First-principles data

Within r2SCAN+D3(BJ), Hf4ZrSe10 (space group P-3m1) (-1.6% isotropic strain within the (0001) plane) is found to have a volume of 24.5 Å³/atom.

Sc2V2GeSi (space group P4mm) was studied in PBE, where its lattice constant a equals 3.757 Å, its lattice constant c equals 7.199 Å, its density equals 4.781 g/cm³, its mean distance to the nearest neighbour equals 2.632 Å, its shortest distance from Ge to its first shell of neighbours equals 2.614 Å and its longest distance from Ge to its first shell of neighbours equals 2.915 Å.

TiVCN (space group R3m) was studied in PBEsol, where its density of states within about 0.2 eV of the Fermi level equals 0.411 states/eV per atom and its mean Fermi velocity equals 4.368 10⁵ m/s.

AgSn (space group P3m1) was studied in PBE (remark: doubtful), where its density of states within about 0.2 eV of the Fermi level equals 0.345 states/eV per atom.

Within r2SCAN+rVV10, HfSSe (space group P3m1) (-2.4% isotropic strain within the (0001) plane) is found to have a calculated band gap of 0.45 eV.

Within PBEsol, InGaS2Te (space group Imm2) is found to have a mean electron effective mass of 0.21 m_e.

Hg5S4Se (space group I-4m2) was studied in PBEsol (remark: doubtful), where its elastic constant C44 equals 22.75 GPa, its Poisson's ratio (Hill average) equals 0.382, its longitudinal speed of sound in a polycrystal equals 3.189 km/s, its transverse speed of sound in a polycrystal equals 1.393 km/s and its elastic Debye temperature equals 157.7 K.

Within PET-MAD-S 1.6 (machine-learned potential), orthorhombic tridymite (SiO2) (space group C2221) (-1.2% isotropic strain within the (001) plane) is found to have a volume of 14.5 Å³/atom. In the lab, unstrained SiO2 (C2221) shows a volume of 15.08 Å³/atom (diffraction).